| crystal | symmetry | system | measured | theory | remark | result |
|---|---|---|---|---|---|---|
| trigonal ScGe2SbTe5 | No. 156 | -3% biaxial strain in the (0001) plane | - | rev-vdW-DF2 | - | volume 28.1 Å³/atom |
| Te2V2O9 | Fdd2 | +2% biaxial strain in the (001) plane, other dimensions held | - | DFT-PBE | - | mean distance to the nearest neighbour 1.790 Å; shortest distance from V to its first shell of neighbours 1.620 Å; longest distance from V to its first shell of neighbours 2.108 Å |
| PtSn4-type Sn4Ir | - | +0.75% biaxial strain in the (001) plane | unstrained Sn4Ir (I41/acd): volume 22.66 Å³/atom (diffraction) | DFT-r2SCAN | - | volume 23.5 Å³/atom |
| Hf3ZrS8 | I-42m | - | - | HSE06@PBE | - | calculated smallest direct gap 2.180 eV |
| SiO2 | P6222 | -4.5% uniaxial strain along [1-100] | - | DFT-PBEsol | - | mean transverse strain 1.443 % |
| trigonal yttrium scandium indium nitride YScInN3 | No. 156 | - | - | AM05 | - | volume 12.8 Å³/atom |
| trigonal TiBaCO | No. 156 | - | - | SCAN | doubtful: it includes the strain energy of another functional's geometry | formation energy -1.36 eV/atom |
| trigonal copper iodide CuI | No. 156 | +1% biaxial strain in the (0001) plane | - | MACE-MPA-0+D3(BJ) (machine-learned potential) | - | energy relative to the unstrained cell 1.167 meV/atom; mean in-plane stress, positive in tension 0.715 GPa |
| rhombohedral cobalt nickel silicide CoNiSi4 | No. 166 | +2% biaxial strain in the (0001) plane, other dimensions held | - | DFT-r2SCAN | - | mean distance to the nearest neighbour 2.314 Å; shortest distance from Ni to its first shell of neighbours 2.357 Å; longest distance from Ni to its first shell of neighbours 2.361 Å |
| monoclinic Sn2Cd2AsP3 | No. 8 | - | - | PET-OMAD-S (machine-learned potential) | - | shear modulus (Hill average) 27.09 GPa; Young's modulus (Hill average) 70.47 GPa; highest zone-centre vibration of the computed cell 341.9 cm⁻¹; energy relative to the C2 order 26.05 meV/atom; Poisson's ratio (Hill average) 0.301; longitudinal speed of sound in a polycrystal 4.332 km/s |
| rhombohedral intermetallic AgAl3 | No. 166 | - | - | DFT-PBE | - | resistivity times mean free path, ρλ (along c) 7.376 10⁻¹⁶ Ω m² |
| trigonal WPbS2Te2 | No. 156 | - | - | revTPSS | - | density of states within about 0.2 eV of the Fermi level 0.564 states/eV per atom |
| orthorhombic zirconium tungsten ruthenium silicide Zr3WRu2Si3 | No. 38 | - | - | DFT-PBEsol | - | volume 15.8 Å³/atom |
| monoclinic ordered Ge0.4Si0.6 | No. 8 | at 3 GPa | - | DFT-PBE | - | electron effective mass 0.24 m_e |
| monoclinic cadmium mercury telluride CdHg5Te6 | No. 6 | - | - | PET-OMat-S (machine-learned potential) | - | bulk modulus 34 GPa |
| BiAs3Se2Te4 | - | sheet, on the lattice of BiSb3Se2Te4 | - | DFT-HSE06 | - | calculated band gap 0.75 eV |
| triclinic calcium zirconium carbide CaZrC4 | No. 2 | +2.4% biaxial strain in the (001) plane | - | DFT-PBEsol | - | lattice constant a 3.600 Å; lattice constant b 4.009 Å; lattice constant c 6.282 Å; density 3.837 g/cm³; mean distance to the nearest neighbour 1.664 Å; shortest distance from Zr to its first shell of neighbours 2.277 Å |
| rhombohedral gallium iron oxide GaFe3O6 | No. 146 | - | - | revPBE | doubtful | hole mass (harmonic mean over directions) 1.689 m_e |
| tetragonal intermetallic Fe2Co3Pt3 | No. 115 | -0.8% biaxial strain in the (001) plane | - | EAM (force field) | - | energy relative to the unstrained cell 0.683 meV/atom; mean in-plane stress, positive in tension -1.133 GPa |
| FeCoSi4 | R-3m | - | - | DFT-PBE | - | density 4.861 g/cm³; mean distance to the nearest neighbour 2.326 Å; lattice constant a 3.802 Å; lattice constant c 18.59 Å; mean distance from the Co site to its 8 nearest neighbours 2.327 Å |
| TiW | Pm-3m | -1% biaxial strain in the (001) plane | - | PW91 | - | density of states within about 0.2 eV of the Fermi level 1.684 states/eV per atom; mean Fermi velocity 4.398 10⁵ m/s; energy relative to the unstrained cell 1.423 meV/atom; mean in-plane stress, positive in tension -1.623 GPa |
| orthorhombic ordered In0.5Al0.5P | No. 31 | - | - | r2SCAN+D4 | - | volume 22.7 Å³/atom |
| rhombohedral hafnium tantalum carbide HfTaC2 | No. 160 | - | Ta0.5Hf0.5C (alloy, rock salt, Fm-3m): density 13.6 g/cm³ (X-ray diffraction) | DFT-PBE | - | density 10.57 g/cm³; mean distance to the nearest neighbour 2.092 Å; lattice constant a 3.492 Å; lattice constant c 17.12 Å; mean distance from the Hf site to its 4 nearest neighbours 2.183 Å |
| monoclinic copper gallium iodide CuGaI4 | No. 10 | - | - | r2SCAN+D3(BJ) | - | formation energy -0.55 eV/atom |
| lead oxide PbO | - | isolated sheet | - | DFT-HSE06 | - | calculated band gap 3.48 eV |
| hexagonal rhodium lead germanide Rh6PbGe | No. 187 | +2.4% biaxial strain in the (0001) plane | - | DFT-PBE | - | lattice constant a 5.763 Å; lattice constant c 4.367 Å; density 11.86 g/cm³; mean distance to the nearest neighbour 2.733 Å; shortest distance from Rh to its first shell of neighbours 2.717 Å; longest distance from Rh to its first shell of neighbours 3.046 Å |
| GaB5N5P | P3m1 | - | - | r2SCAN+rVV10 | - | volume 10.0 Å³/atom |
| orthorhombic scandium manganese aluminum carbide Sc2Mn4Al3C3 | No. 63 | - | - | DFT-PBE | - | volume 12.1 Å³/atom |
| thiospinel Co2CuS4 | - | at 2.5 GPa | - | CHGNet 0.3.0 (machine-learned potential) | without LO-TO splitting | highest zone-center phonon 395 cm-1 |
| Hg6S3Se2Te | P3m1 | - | - | MACE-MPA-0 (machine-learned potential) | - | elastic constant C44 11.59 GPa; Poisson's ratio (Hill average) 0.352; longitudinal speed of sound in a polycrystal 2.848 km/s; transverse speed of sound in a polycrystal 1.360 km/s; elastic Debye temperature 146.5 K |
| cubic perovskite BaRuO3 | Pm-3m | at 8 GPa | - | optB86b-vdW | - | density of states within about 0.2 eV of the Fermi level 0.693 states/eV per atom; spin polarisation near the Fermi level 0.77 %; largest spin moment on one atom 0.706 μB |
| trigonal ZnAg2SiSe4 | No. 164 | - | - | DFT (LDA) | - | density of states within about 0.2 eV of the Fermi level 0.414 states/eV per atom |